| Crystal | Symmetry | System | Theory | Remark | Result | observed |
|---|---|---|---|---|---|---|
| Co | Fm-3m | spins alternating (001) planes | LDA | - | near-Fermi-level density of states (DOS, window half-width ≈ 0.4 eV) 2.457 states/eV per atom; largest on-site spin moment 0.996 μ_B | Co (cubic close-packed (fcc), nanocrystalline, Fm-3m): ordered moment = 1.8 μB (film, 21.6 nm, for Co, 300 K, SQUID magnetometry) |
| HfRe2 | P63/mmc | - | WC | - | near-Fermi-level density of states (DOS, window half-width ≈ 0.4 eV) 0.854 states/eV per atom | - |
| TiMoSe₄ | P3̄m1 | - | GFN1-xTB (tight binding) | doubtful: it relaxed to a cell whose proportions differ from the given one's by over 8% | near-Fermi-level density of states (DOS, window half-width ≈ 0.4 eV) 0.580 states/eV per atom | - |
| Fe₂CoNi | Pmm2 | +3.6% shear, axes [001] and [010] | r2SCAN+rVV10 | - | near-Fermi-level density of states (DOS, window half-width ≈ 0.4 eV) 0.785 states/eV per atom; spin polarisation of the electronic states near the Fermi level -67.09 %; largest on-site spin moment 2.817 μ_B | - |